compound  space group  case  theory  result  lab value
rhombohedral ordered CdSe₀.₂Te₀.₈  R3m  (112̄0) surface plane, 9.2-Å-thick slab  HSE  computed smallest direct gap 2.092 eV  bulk CdSe0.2Te0.8 (alloy, F-43m): band gap 1.43 eV (photoluminescence)
monoclinic ordered Ga₀.₂Al₀.₈N  C2/m  (100) surface plane, 8.4-Å-thick slab  SevenNet-0 (machine-learned potential)  surface energy 3.59 J/m²  -
BaPbCaWO6  I-4  -  MACE-MPA-0 (machine-learned potential)  volume 15.1 Å³ per atom  -
rhombohedral ordered Sn₀.₅Ge₀.₂₅Si₀.₂₅  R3m  (112̄0) surface plane, H-capped slab of thickness 6.4 Å  GGA-PBEsol  ionization potential 4.63 eV  -
Ni3Sn-type LaAl₃  P6₃/mmc  -  GGA-PBEsol  lattice constant a 6.603 Å; lattice constant c 4.602 Å; density 4.201 g/cm³; mean distance to the nearest neighbour 2.870 Å; shortest distance between two atoms 2.761 Å  a = 6.667, c = 4.616 Å (Ni3Sn type, X-ray powder diffraction), density 4.12 g/cm³ (X-ray density)
monoclinic YScAl₄N₆  Pm  -  mBJ  hole mass (harmonic mean over directions) 0.803 m_e  -
tetragonal InAgTe₂  P4̄2₁m  -  r2SCAN+D3(BJ)  density of states within about 0.2 eV of the Fermi level 0.198 states/eV per atom  -
monoclinic Na₂ZnSnO₄  C2/m  (010) surface plane, 7.9-Å-thick slab  PBEsol+D3  electron affinity 3.59 eV  -